Computed values

* InGaPAs (space group P-4m2), +0.75% biaxial strain in the (001) plane: LDA V/N 23.7 Å³ per atom
* TiMoS<sub>3</sub>Se (space group P3m1), -1% uniaxial strain along [11-20]: PBE+D3(BJ) V/N 18.3 Å³ per atom
* TiWN<sub>2</sub> (space group P-6m2): PET-OMAD-S (machine-learned potential) V/N 9.8 Å³ per atom
* Ca<sub>2</sub>TiFeO<sub>6</sub> (space group P4/mmm): PET-OMat-S (machine-learned potential) V/N 11.5 Å³ per atom
* RhTe2 (space group Pnnm): PET-OMat-S (machine-learned potential) V/N 24.4 Å³ per atom [lab value: RhTe2 (Pa-3): volume = 22.27 Å³/atom (diffraction)]
* Li<sub>3</sub>Ag<sub>5</sub> (space group P3m1): PBE V/N 17.4 Å³ per atom
* In<sub>5</sub>AlN<sub>6</sub> (space group R3), -3.6% biaxial strain in the (0001) plane: GFN1-xTB (tight binding) V/N 15.8 Å³ per atom
* HgZn7Te8 (space group Pm), +3% biaxial strain in the (010) plane: Stillinger-Weber (force field) V/N 29.8 Å³ per atom